Computed values

Task: estimate the r2SCAN result for monoclinic AsOsSe in P21/c.
Answer: volume 18.0 Å³ per atom

Q: What does DD-r²SCANH with spin-orbit coupling give for orthorhombic Ca3O4Sr in Cmmm?
A: The computed band gap is 6.43 eV.

Task: estimate the HSE06 result for chalcopyrite As2SiZn.
Answer: complexity factor of the holes in HSE06 0.9, hole mass in HSE06, in the lightest direction 0.29 mₑ, hole mass in HSE06, in the heaviest direction 0.43 mₑ, least vertical distance from the holes' band to the next, near its edge, in HSE06 0.04 eV, assured complexity factor of the holes in HSE06 0.9 and assured density-of-states mass of the holes in HSE06 0.34 mₑ

Q: What does r2SCAN give for orthorhombic Hf4N in Cmce?
A: The volume is 18.5 Å³ per atom.

Task: estimate the r2SCAN result for the (0001) surface of Ti2Ta2In in R-3m.
Answer: surface energy 1.83 J/m²

Task: estimate the r2SCAN result for cubic Al4GdY in F-43m.
Answer: formation energy -0.57 eV per atom

Task: estimate the r2SCAN result for LiNbO3-type FeO3Sc in R3c.
Answer: volume 10.8 Å³ per atom

Task: estimate the r2SCAN result for tetragonal LaNRu2Si2 in I4/mmm.
Answer: net magnetic moment 0.00 μB per atom

Task: estimate the r2SCAN result for a P interstitial defect in orthorhombic Au2In4La in Pnma.
Answer: binding energy of one added P atom -0.90 eV, volume that one added P atom takes up 28.4 Å³ and change of the cell's net moment with one P atom added 0.00 μB

Task: estimate the r2SCAN result for orthorhombic AsCoGe in Pmn21 (remark: the magnetic order is undecided).
Answer: net magnetic moment 0.08 μB per atom

Task: estimate the DD-r²SCANH with spin-orbit coupling result for LiNbO3-type MgO3Sn.
Answer: computed band gap 5.45 eV
When MgO3Sn (phase not stated) is measured, the optical gap is 3.38 eV (film, direct allowed, spray-deposited from 1:1 Mg:Sn solution, annealed at 500 C, Tauc plot).

Q: What does r2SCAN give for B2 GaRu in Pm-3m?
A: The formation energy is -0.33 eV per atom.
When GaRu (Pm-3m) is measured, the formation enthalpy is -0.367 eV per atom (give or take 0.024, by direct synthesis calorimetry).

Q: What does the study of a defect in HSE06 (with r²SCAN+rVV10's lattice and size correction) give for Sb at the Zn position in orthorhombic CdSeTe4Zn4 in Imm2?
A: The defect's donor level by HSE06, below the conduction-band bottom is 0.67 eV, the defect's acceptor level by HSE06, above the valence-band top is 1.68 eV and the defect's deepest level by HSE06, from the nearer band edge is 0.67 eV.

Task: estimate the r2SCAN result for BaSrHfSnO6 in F-43m.
Answer: depth of the self-trapped electron's level 1.83 eV, electron self-trapping energy 0.41 eV and self-trapping energy of an electron on a metal or metalloid 0.41 eV

Task: estimate the r2SCAN result for the (10-11) surface of YNiIn in P-62m (no spin).
Answer: surface energy 1.35 J/m²

Q: What does r2SCAN give for ThZr5N5 in C2/m?
A: The density is 8.01 g/cm³, the energy above competing phases is 112 meV/atom, the cohesive energy is 6.97 eV/atom and the states at Fermi level is 0.40 per eV per atom.